## AsAlNP [Pmm2]
PET-MAD-S 1.6 (machine-learned potential) results
remark: without LO-TO splitting
ω_max(Γ): 711 cm-1

## rorisite (CaFCl) [P4/nmm, no. 129], at a pressure of 2 GPa
DFT (PBEsol) results
remark: without LO-TO splitting
ω_max(Γ): 349 cm-1

## ScAlN2 [P3m1]
DFT-LDA results
remark: without LO-TO splitting
ω_max(Γ): 667 cm-1

## zinc-blende AlAs [F-43m, no. 216], (111) in-plane biaxial strain of +2%
DFT (PBEsol) results
remark: without LO-TO splitting
ω_max(Γ): 347 cm-1
observed: unstrained AlAs (zinc blende, F-43m): highest zone-centre phonon = 363 cm⁻¹ (Raman)